{"compound": "CaV2O6", "space_group": "C2/m", "system": "(20-1) surface", "method": "DFT-r2SCAN", "valence band maximum below the vacuum level [eV]": 8.54}
{"compound": "AlSiCN", "space_group": "No. 31", "method": "r²SCAN+rVV10", "density [g/cm^3]": 3.25, "decomposition energy (negative if stable) [meV/atom]": 53, "cohesion energy [eV per atom]": 6.21}
{"compound": "RbHoBr4", "space_group": "C2/c", "method": "DFT-HSE06", "remark": "4f levels left out", "calculated band-gap energy [eV]": 5.28}
{"compound": "L21 Co2MnSn", "system": "transition: Curie", "method": "r²SCAN linear response", "mean-field Curie temperature from linear-response theory [K]": 1174, "Curie-Weiss temperature from linear response [K]": 1002, "magnon bandwidth from linear-response theory [meV]": 588, "experimental value": "Curie-Weiss temperature = 870 K"}
{"compound": "TbCuAl", "space_group": "No. 189", "method": "DFT-r2SCAN", "density [g/cm^3]": 7.26, "decomposition energy (negative if stable) [meV/atom]": -46, "DOS at EF [per eV per atom]": 0.62}
{"compound": "ilmenite magnesium metatitanate", "method": "PBE0", "volume per atom [Å³/atom]": 10.2, "experimental value": "volume = 10.25 Å³/atom (diffraction)"}
{"compound": "Zn2Sn2SbP3", "space_group": "No. 17", "method": "DFT-r2SCAN", "modulus of rigidity (G) [GPa]": 38, "modulus of elasticity in tension [GPa]": 94}
{"compound": "CuAu-ordered In0.5Ga0.5P", "space_group": "No. 115", "method": "DFT-HSE06", "net magnetic moment μ [μB per atom]": 0.00}